Calculated properties

Formula	Symmetry	System	observed	Method	Calculated bandgap [eV]
MoSnW6	Pm-3, #200	-	-	DFT-HSE06	0.0
ε-InSe	-	+0.8% axial strain in the [0001] direction	unstrained InSe (P-6m2): band gap = 1.31 eV (4 K, near-band-edge photoluminescence peak)	rVV10	0.0
HfN2Sr	P4/nmm, #129	-	-	DFT-HSE06	2.6
2H-AlAuO2	P6_3/mmc, #194	-	-	WC	0.7
Ca2Mg3Pd2	C2/m, #12	-	-	HISS	0.0
InGa3Te2Se2	R3m	-0.5% biaxial strain in the (0001) plane	-	r²SCAN+D3(BJ)	0.6
AlBa2O6Ta	Fm-3m, #225	at a pressure of 2 GPa	-	DSH	6.4
O4RuW	I4_1md, #109	-	-	DFT (LDA)	0.0
Se2Sn3Te	P2_1/m, #11	in the Pb3Se2Te lattice	-	DFT-HSE06	0.5
Al4As3Ga2N3	P3m1, #156	-	-	DFT-r2SCAN	0.0
ZrTeHBr	R3m	on the lattice of ZrTeHI	-	DFT-r2SCAN	1.8
CdP2	Pna21	+1.2% biaxial strain in the (001) plane	unstrained CdP2 (phase not stated): band gap = 2.02 eV	M05-2X	4.0
N2O2Pt	R-3m, #166	at a pressure of 3 GPa	-	rVV10	1.6
NbAuAg	Cmme	-	-	DFT-HSE06	0.0
NiCu5	P2/m	-	-	DFT-HSE06	0.0
AlAs2B5P4	P3m1, #156	-	-	DFT (LDA)	0.0
Al3Cu2Pd	P4/mmm, #123	-	-	WC	0.0
CMn2	I4/mcm, #140	in the Mn2B lattice	-	DFT-PBEsol	0.0
ordered Mg0.75Cd0.25Te	P-43m, #215	-	Mg0.75Cd0.25Te (alloy, F-43m): band gap = 2.8 eV (film)	DFT-HSE06	2.7
HgRb2Te	Fm-3m, #225	in the K2HgTe lattice	-	DFT (LDA)	1.9
InN4ScY2	Cmmm, #65	-	-	DD-RSH-CAM	2.1
Pt2ScZn	I4/mmm, #139	-0.75% axial strain in the [100] direction	-	optB86b-vdW	0.0
BaN2O4SrTa2	I4mm, #107	-	BaN2O4SrTa2 (alloy, Pm-3m): band gap = 1.95 eV (diffuse reflectance)	DFT-HSE06	2.7
AlB2As3	I-4m2	at 10 GPa	-	DFT-r2SCAN	0.7
AsGaNi6	P4/mmm, #123	-	-	HSE12s	0.0
NbTa4W	C2/m, #12	ε_biax = +0.8% in the (010) plane	-	r²SCAN+D3(BJ)	0.0
Ga2InN6Sc3	P3m1, #156	-	-	HISS	2.2
HfV5	Cmmm	on the lattice of NbV5	-	AM05	0.0
MgSe3TeZn3	P3m1, #156	ε_biax = +0.5% in the (11-20) plane	-	DD-r²SCANH	1.9
Mg6SSe2Te3	Pm, #6	ε_biax = -1.2% in the (100) plane	-	PBE0	3.4
IrNb8	I4/mmm, #139	-	-	DFT-HSE06	0.0
CdF6Sn	P312, #149	in the MgSnF6 lattice	-	QSGW	9.3